DFT results

As measured, TlS (I4/mcm) has a formation enthalpy of -52.72 kJ/mol (298 K). Within r2SCAN+rVV10, thallium monosulfide (C2, monoclinic) is found to have a heat of formation of -0.29 eV per atom.
Ni7B3 (P6_3mc, hexagonal) was studied in PBE, where its heat of formation equals -0.27 eV per atom.
Within r²SCAN, Sn2IrEu (Cmcm, orthorhombic) is found to have a heat of formation of -0.66 eV per atom.
Within r2SCAN+U, Cr2CsF5 (C2/c, monoclinic) is found to have a heat of formation of -2.80 eV per atom.
dilithium manganese silicate (Pc, monoclinic) was studied in r2SCAN+U, where its heat of formation equals -2.62 eV per atom.
Within r2SCAN+rVV10, Pb2EuCaLi4 (R-3m, rhombohedral) is found to have a heat of formation of -0.51 eV per atom.
Al4Pt15B (P4mm, tetragonal) was studied in r²SCAN, where its heat of formation equals -0.55 eV per atom.
SnThZnBr8 (I-4, tetragonal) was studied in r²SCAN, where its heat of formation equals -1.37 eV per atom.
Experiment gives TlAgS (Pnma) a formation enthalpy of -72.91 kJ/mol (298 K, EMF). TlAgS (Cmcm) was studied in r2SCAN+rVV10, where its heat of formation equals -0.23 eV per atom.
Fe5O4F4 (R3m, rhombohedral) was studied in r2SCAN+U, where its heat of formation equals -2.01 eV per atom.
Experimentally, AlCu (η2, C2/m) has a formation enthalpy of -39.9 kJ/mol, or -0.207 eV/atom. Within r²SCAN, AlCu (Pm-3m, cubic) is found to have a heat of formation of -0.17 eV per atom.
Within r²SCAN, BaMgBeP2 (P3m1) is found to have a heat of formation of -0.84 eV per atom.